tetragonal PbGeSi₁₄ (P-42m), neutral point defect Pbᵢ, relative to the pure elements, supercell of 32 atoms | revPBE (remark: doubtful: it includes the strain energy of another functional's geometry) | formation energy E_f: 4.46 eV
monoclinic ordered Hf₀.₅Zr₀.₂₅Ti₀.₂₅O₂ (Pm) | PBE0 | calculated width of the largest electronic gap close to E_F: 5.484 eV | calculated ε(lowest unoccupied) − ε(highest occupied): 5.484 eV
orthorhombic SnFeMn₂ (Ama2) | RPBE (remark: doubtful: it includes the strain energy of another functional's geometry) | ΔE_f: 0.22 eV atom⁻¹
rocksalt ScN(001) surface (Fm-3m), 9.0 Å slab | LAK (remark: doubtful: it includes the strain energy of another functional's geometry) | surface energy: 1.30 J m-2
rhombohedral Zn₅MgO₆ (R3), neutral point defect V_Zn (site 2 of 3), relative to the pure elements, supercell of 24 atoms | MACE-MPA-0 (machine-learned potential) | formation energy E_f: 4.79 eV
tetragonal ordered Ge₀.₅Si₀.₅O₂(110) surface (I4₁md), 4.3 Å slab | PBEsol | ionization energy: 8.68 eV
rhombohedral ZrBa₄O₆ (R-3c) | SevenNet-0 (machine-learned potential) | ΔE_f: -2.85 eV atom⁻¹
beta-TaNO(001) surface, 5.1 Å slab | HSE06@PBE | CBM depth below vacuum: 4.36 eV
tetragonal InScYN₃ (I4mm), neutral point defect V_Sc, relative to the pure elements, supercell of 30 atoms | r2SCAN (remark: doubtful: it includes the strain energy of another functional's geometry) | formation energy E_f: 9.42 eV
cubic ZrN | PBEsol | volume: 11.7 Å³ per atom [measured: volume = 11.99 Å³/atom (diffraction)]
trigonal ordered In₀.₅Ga₀.₅Se (P-3m1) | r²SCAN+D4 | calculated smallest valence-to-conduction band gap at the same k-point: 0.857 eV
2H-WSSe (P63mc), sheet, 2 layers | HSE06 (remark: doubtful) | ionization energy: 4.73 eV
matlockite-type BiOBr, neutral point defect V_Br, 24-atom supercell | r²SCAN+D4 (remark: doubtful: the moment doesn't fit the electron count, so bands are partly filled on this k-mesh) | net spin magnetisation per cell: 0.758 μB | largest on-site spin moment: 0.068 μB
B20 CrSi(001) surface, 9.1 Å slab | r2SCAN (remark: doubtful) | DOS within ~0.2 eV of E_F: 0.930 states/eV per atom
BeO (P42/mnm) | HSE06@PBE | calculated width of the largest electronic gap close to E_F: 9.056 eV | calculated ε(lowest unoccupied) − ε(highest occupied): 9.056 eV [measured: BeO (wurtzite, P63mc): band gap = 10.6 eV]
rhombohedral ordered Mg₀.₅Zn₀.₅O(11-20) surface (R-3m), 9.1 Å slab | PBE+D3(BJ) | ionization energy: 4.86 eV
rhombohedral Sn₂CuAuNi₄ (R-3m), point defect Al_Sn, 1-in-8 replacement | PBEsol | DOS within ~0.4 eV of E_F: 0.549 states/eV per atom
B2 RuSc(110) surface, 9.0 Å slab | PBEsol | DOS within ~0.2 eV of E_F: 0.991 states/eV per atom
W2Mo2S5Se3 (Pm), neutral S-on-Mo antisite (next to 5 S and 1 Se), 24-atom cell, from the pure elements | rev-vdW-DF2 (remark: doubtful: it includes the strain energy of another functional's geometry) | formation energy E_f: 5.68 eV
TaNbN (P3m1) | PBEsol | DOS within ~0.4 eV of E_F: 0.415 states/eV per atom
GeSe, 2D slab | PBEsol | calculated E_gap: 0.83 eV
CaCu5-type Cu₅Sr, point defect Zr_Sr, 25% Zr doping | PBEsol | DOS within ~0.4 eV of E_F: 0.492 states/eV per atom
monoclinic Sn₂CdO₃(100) surface (C2/m), 9.1 Å slab | r2SCAN | ionization energy: 4.57 eV
CdZnO2 (P3m1), neutral Zn vacancy (site 3 of 3), 36-atom cell, from the pure elements | SevenNet-l3i5 (machine-learned potential) | formation energy E_f: 4.77 eV
Ge₃N₄, (0001)-cut slab, thickness ≈ 8 Å, As substituted for the outermost N | PBE0@PBE | CBM depth below vacuum: 3.99 eV
orthorhombic ordered PtGe₀.₅Si₀.₅ (Pmc2₁), point defect Ga_Ge, 1-in-8 replacement | LDA | substitution energy E_sub: -0.72 eV
trigonal Zn₂CdSeTe₂(11-20) surface (P3m1), 6.4 Å slab | HSE06 | calculated smallest valence-to-conduction band gap at the same k-point: 2.601 eV
trigonal Hg₃Cd₃S₅Se (P3m1), point defect Al_Hg (site 2 of 3), 1-in-9 replacement | PBEsol | substitution energy E_sub: -1.59 eV
cubic Ir₇Sc₄Si₆ (Im-3m), point defect Ti_Sc, 1-in-8 replacement | optB88-vdW (remark: doubtful: it includes the strain energy of another functional's geometry) | substitution energy E_sub: 0.91 eV
α′-InAg₃(111) surface (Pm-3m), 7.3 Å slab | PBE | surface energy: 0.60 J m-2
monoclinic AlInO₃ (Cc) | RPBE (remark: doubtful: it includes the strain energy of another functional's geometry) | ΔE_f: -1.95 eV atom⁻¹
Rb2SnI6 (Fm-3m) | PBEsol | volume: 41.8 Å³ per atom [measured: volume = 43.36 Å³/atom (diffraction)]